Calculated properties

orthorhombic HgCdSeTe (Pmm2, #25) was studied in PBE, where its lattice parameter a equals 4.547 Å, its unit cell dimension b equals 4.558 Å, its lattice parameter c equals 6.406 Å, its density ρ equals 6.498 g/cm3 and its average nearest-neighbour interatomic distance equals 2.750 Å.
trigonal EuZn2PAs (P3m1, #156) was studied in PBE, where its lattice parameter a equals 4.170 Å, its lattice parameter c equals 6.943 Å, its density ρ equals 6.170 g/cm3, its average nearest-neighbour interatomic distance equals 2.604 Å, its shortest As–neighbor distance in the first coordination shell equals 2.526 Å and its maximum first-shell As–neighbour separation r_max equals 2.632 Å.
When NaBiO3 (R-3) at ambient pressure is measured, a = 5.56, c = 16.02 Å (diffraction) and the density is 6.5 g/cm³ (given as relative density). ilmenite NaBiO3 (R-3) (at 3 GPa) was studied in PBE, where its lattice parameter a equals 5.622 Å, its lattice parameter c equals 15.75 Å, its density ρ equals 6.470 g/cm3, its average nearest-neighbour interatomic distance equals 2.158 Å, its shortest Bi–neighbor distance in the first coordination shell equals 2.114 Å and its maximum first-shell Bi–neighbour separation r_max equals 2.172 Å.
Within PBE, monoclinic Cd2ZnSSe2 (Cm, #8) is found to have a lattice parameter a of 13.92 Å, a unit cell dimension b of 4.199 Å, a lattice parameter c of 5.976 Å, a density ρ of 5.045 g/cm3, an average nearest-neighbour interatomic distance of 2.476 Å and a ∠(a, c) of the conventional cell of 115.2 °.
Within PBE+U, hexagonal Sr3VRu2O9 (P6_3/mmc, #194) is found to have a lattice parameter a of 5.592 Å and a lattice parameter c of 13.83 Å.
Within PBEsol, trigonal K3NaTe2O6 (P-3, #147) is found to have a lattice parameter a of 6.097 Å, a lattice parameter c of 6.715 Å, a density ρ of 3.776 g/cm3, an average nearest-neighbour interatomic distance of 2.138 Å, a shortest Te–neighbor distance in the first coordination shell of 1.870 Å and a maximum first-shell Te–neighbour separation r_max of 1.870 Å.
rhombohedral CrPC (R-3m, #166) was studied in rev-vdW-DF2, where its lattice parameter a equals 2.633 Å, its lattice parameter c equals 32.64 Å, its density ρ equals 4.829 g/cm3 and its average nearest-neighbour interatomic distance equals 2.062 Å.
In experiments on unstrained Ti2AlN (P63/mmc), a = 2.999, c = 13.65 Å. In experiments on unstrained Ti2AlN (hexagonal H phase, P63/mmc), the density is 4.3 g/cm³ (calculated from lattice parameters). Within PBE, Ti2AlN (P63/mmc) (-1.6% biaxial strain in the (0001) plane) is found to have a lattice parameter a of 2.947 Å, a lattice parameter c of 13.77 Å, a density ρ of 4.384 g/cm3, an average nearest-neighbour interatomic distance of 2.260 Å, a shortest N–neighbor distance in the first coordination shell of 2.070 Å and a maximum first-shell N–neighbour separation r_max of 2.070 Å.
tetragonal LaYPt4Ga4 (P4mm, #99) (+1% equibiaxial strain in (001)) was studied in PBEsol, where its lattice parameter a equals 4.197 Å, its lattice parameter c equals 10.54 Å, its density ρ equals 11.51 g/cm3, its average nearest-neighbour interatomic distance equals 2.624 Å, its shortest Ga–neighbor distance in the first coordination shell equals 2.407 Å and its maximum first-shell Ga–neighbour separation r_max equals 2.549 Å.
Experimentally, CaMgSi2O6 (C2/c) has a = 9.752, b = 8.926, c = 5.248 Å (powder XRD, on the paper's own axes). Experimentally, unstrained CaMgSi2O6 (diopside, monoclinic, C2/c) has a density of 3.3 g/cm³. diopside (calcium magnesium disilicate) (+2% equibiaxial strain in (001)) was studied in LDA, where its lattice parameter a equals 9.868 Å, its unit cell dimension b equals 8.945 Å, its lattice parameter c equals 5.195 Å, its density ρ equals 3.274 g/cm3, its average nearest-neighbour interatomic distance equals 1.730 Å and its shortest Ca–neighbor distance in the first coordination shell equals 2.309 Å.
orthorhombic AgCu3Ni2Sn2 (Amm2, #38) (at a pressure of 4 GPa) was studied in PBE, where its lattice parameter a equals 4.355 Å, its unit cell dimension b equals 5.634 Å, its lattice parameter c equals 9.360 Å, its density ρ equals 9.447 g/cm3, its average nearest-neighbour interatomic distance equals 2.620 Å and its shortest Cu–neighbor distance in the first coordination shell equals 2.558 Å.
Zn2Al5 (C2/m) (-1.5% biaxial strain in the (001) plane) was studied in r2SCAN, where its lattice parameter a equals 9.179 Å, its unit cell dimension b equals 2.801 Å, its lattice parameter c equals 8.409 Å, its density ρ equals 4.091 g/cm3, its average nearest-neighbour interatomic distance equals 2.755 Å and its shortest Al–neighbor distance in the first coordination shell equals 2.746 Å.